crystal; space group; case; functional; ionisation energy [eV]; experiment
AlGeTe3(0001) surface; P-31m, No. 162; -; r2SCAN+rVV10; 5.56; -
Li2BaSiTe4; I-42m; (100) surface; r²SCAN; 5.69; -
MgZrF6; Fm-3m; (100) surface; r²SCAN; 10.39; -
Cd2ZnO3(100) surface; Imm2, No. 44; -; r²SCAN; 5.75; -
CaMgSi (calcium magnesium silicide); P4/nmm, No. 129; (001)-oriented surface; r²SCAN; 2.17; -
scheelite zirconium orthogermanate(001) surface; -; -; r²SCAN; 7.82; -
Si2ON2 (disilicon dinitride oxide); Cmc2_1, No. 36; (110)-oriented surface; r2SCAN+rVV10; 6.93; -
AuScS2(01-12) surface; R-3m, No. 166; -; r²SCAN; 5.95; -
Mg2ZnO3; P-3m1; (10-12) surface; r²SCAN; 5.21; -
TlInSe2 (thallium indium selenide); R-3m, No. 166; (0001)-oriented surface; r2SCAN+rVV10; 4.21; -
YAlCO(01-12) surface; R-3m, No. 166; -; r²SCAN; 3.58; -
CsYMnSe3(010) surface; Cmcm, No. 63; -; r²SCAN; 2.92; -
BaSr2O3; Fddd; (010) surface; r²SCAN; 3.55; -
LiNi3AlO5(151) surface; C2/m, No. 12; -; r2SCAN+U; 5.21; -
Ag2SeO4 (silver(I) selenate); Fddd, No. 70; (001)-oriented surface; r2SCAN+rVV10; 6.63; -
CdGaSbS; R3m; (11-20) surface; r²SCAN; 5.11; -
NaCl-type stannous selenide(100) surface; -; -; r2SCAN+rVV10; 4.02; SnSe (orthorhombic (GeS-type, Pnma)): ionisation energy 4.92 eV ((100) face, XPS secondary cut-off)
ScAl2F9(10-10) surface; P-3m1, No. 164; -; r²SCAN; 10.73; -
Ba2H3I(10-11) surface; P-3m1, No. 164; -; r2SCAN+rVV10; 4.51; -
Zn5TeSe4; I-4; (120) surface; r2SCAN+rVV10; 5.81; -
ZnSe (zinc monoselenide); -; (110)-oriented surface; r2SCAN+rVV10; 5.95; ionisation energy 6.82 eV ((110) face)
zircon-type ScVO4; I41/amd; (100) surface; r²SCAN; 7.88; -
half-Heusler LiCdP(110) surface; -; -; r²SCAN; 4.41; -
Cs4InI5; I4; (130) surface; r2SCAN+rVV10; 4.75; -
CdSiP2 (cadmium silicon diphosphide); I-42d, No. 122; (110)-oriented surface; r2SCAN+rVV10; 5.75; -
GaAs (gallium monoarsenide); -; (110)-oriented surface; r²SCAN; 5.15; ionisation energy 5.48 eV (single crystal, (110) face, 1x1 surface)
CsLiZn3O4(010) surface; Cm, No. 8; -; r²SCAN; 4.74; -
SnS2; R-3m; (0001) surface; r2SCAN+rVV10; 7.08; SnS2 (P-3m1): ionisation energy 6.44 eV (single crystal, 300 K, slight surface contamination, possible band bending, XPS)
La3Mn2Sb3O14; R-3m; (01-12) surface; r²SCAN; 3.10; -
ZnGaAlS4(100) surface; I-4, No. 82; -; r²SCAN; 6.53; -
K3BrCl2(10-12) surface; P-3m1, No. 164; -; r²SCAN; 6.12; -
Ag2I3Cl(010) surface; P-1, No. 2; -; r2SCAN+rVV10; 6.35; -